Simulation summary

Q: What does DFT-r2SCAN give for Ni2Mo2AgCu3 (space group P4mm)?
A: The density is 9.733 g/cm³, the mean distance to the nearest neighbour is 2.564 Å, the lattice constant a is 2.638 Å, the lattice constant c is 14.90 Å and the mean distance from the Ni site to its first shell of neighbours is 2.704 Å.

Task: estimate the DFT-r2SCAN result for Ni2SeTeY7 (space group #44) (uniaxial strain ε = +1% along [001]).
Answer: lattice constant a 3.848 Å, lattice constant b 15.33 Å, lattice constant c 9.605 Å, density 5.546 g/cm³, mean distance to the nearest neighbour 2.899 Å and shortest distance from Se to its first shell of neighbours 3.014 Å

Task: estimate the DFT-PBEsol result for Bi2O5 (space group #15) (constrained to the Sb2O5 lattice).
Answer: density of states within about 0.4 eV of the Fermi level 0.331 states/eV per atom

Q: What does DFT-r2SCAN give for In2AlN2As (space group P3m1)?
A: The density is 5.683 g/cm³, the mean distance to the nearest neighbour is 2.118 Å, the lattice constant a is 3.651 Å, the lattice constant c is 18.20 Å and the mean distance from the As site to its 4 nearest neighbours is 2.485 Å.

Q: What does HISS+SOC give for CdCuLaPd (space group #160) (constrained to the LaPdCuZn lattice)?
A: The density of states within about 0.2 eV of the Fermi level is 0.455 states/eV per atom and the mean Fermi velocity is 6.127 10⁵ m/s.

Task: estimate the rVV10 result for STeV (space group #10) (FM ordering).
Answer: volume 21.9 Å³ per atom

Q: What does DFT-r2SCAN give for Ti4AlGeC2 (space group P-6m2)?
A: The density is 4.817 g/cm³, the mean distance to the nearest neighbour is 2.286 Å, the lattice constant a is 3.069 Å, the lattice constant c is 13.31 Å and the mean distance from the Ti site to its 3 nearest neighbours is 2.111 Å.

Task: estimate the DFT-r2SCAN result for As3PbPd4Sr2 (space group #115) ((110) plane strained biaxially by -2.25%).
Answer: volume 20.9 Å³ per atom

Q: What does MVS give for Br6MnRu (space group #12)?
A: The net magnetic moment is 0.87 μB per atom.

Task: estimate the HSE06+D3(BJ) result for Sr3Bi2Se4Te2 (space group R-3m).
Answer: bulk modulus 46 GPa

Q: What does DFT-PBEsol give for delafossite PdCoO2 (space group R-3m) (+3.6% shear strain between [1-100] and [0001])?
A: The density of states within about 0.2 eV of the Fermi level is 0.172 states/eV per atom, the mean Fermi velocity is 4.983 10⁵ m/s, the energy relative to the unstrained cell is 2.500 meV/atom and the shear stress is 2.187 GPa.

Task: estimate the PET-OMat-S (machine-learned potential) result for Sr3MgO (space group Pm-3m).
Answer: shear modulus (Hill average) 14.59 GPa, Young's modulus (Hill average) 38.07 GPa, elastic constant C11 40.44 GPa, elastic constant C12 28.48 GPa, elastic constant C44 26.10 GPa and Poisson's ratio (Hill average) 0.305

Q: What does rev-vdW-DF2 give for SSe3Sn3Te2 (space group #156) (P3m1 ordering, 12% unlike pairs)?
A: The formation energy is -0.25 eV per atom.

Task: estimate the PET-OMat-S (machine-learned potential) result for AuOs2Y3 (space group #123).
Answer: shear modulus (Hill average) 40.51 GPa, Young's modulus (Hill average) 107.2 GPa, elastic constant C11 177.4 GPa, elastic constant C12 64.09 GPa, elastic constant C13 73.18 GPa and elastic constant C33 137.7 GPa

Task: estimate the DFT-r2SCAN result for InAl3N2As2 (space group Cm) (at 3 GPa).
Answer: volume 16.5 Å³ per atom

Task: estimate the TM result for In9Ir2Sr (space group #191) (remark: doubtful: it includes the strain energy of another functional's geometry).
Answer: formation energy -0.25 eV per atom

Task: estimate the MACE-MPA-0+D3(BJ) (machine-learned potential) result for C2H6Cl5TaTe (space group Cmc21) (+3.6% shear strain between [010] and [001]).
Answer: energy relative to the unstrained cell 0.277 meV/atom and shear stress 0.125 GPa

Task: estimate the DFT-HSE06 result for YAB (YAl3B4O12) (space group R32) (at 12 GPa).
Answer: volume 8.5 Å³ per atom
Experiment gives YAl3B4O12 (R32) at ambient pressure a volume of 9.02 Å³/atom (diffraction).

Task: estimate the DFT-r2SCAN result for Ga2GeO5 (space group #63).
Answer: median energy of the optical transitions 10.81 eV

Task: estimate the DFT-r2SCAN result for BiPd8Sn2 (space group #12).
Answer: density of states within about 0.4 eV of the Fermi level 0.425 states/eV per atom

Q: What does PET-MAD-S 1.6 (machine-learned potential) give for Ge2TiW2 (space group #127)?
A: The formation energy is 0.07 eV per atom.

Q: What does WC give for CsMnFeCl6 (space group P-31m) (remark: doubtful: it includes the strain energy of another functional's geometry)?
A: The formation energy is -1.30 eV per atom.

Q: What does DFT-r2SCAN give for Mo4V3 (space group #139) ((110) plane strained biaxially by +0.75%)?
A: The lattice constant a is 3.076 Å, the lattice constant c is 21.67 Å, the density is 8.690 g/cm³, the mean distance to the nearest neighbour is 2.651 Å, the shortest distance from V to its first shell of neighbours is 2.643 Å and the longest distance from V to its first shell of neighbours is 2.693 Å.

Q: What does MACE-MPA-0 (machine-learned potential) give for Al3Cu2RhSc3 (space group #189) (remark: doubtful: it relaxed to a cell whose proportions differ from the given one's by over 8%)?
A: The formation energy is -0.62 eV per atom.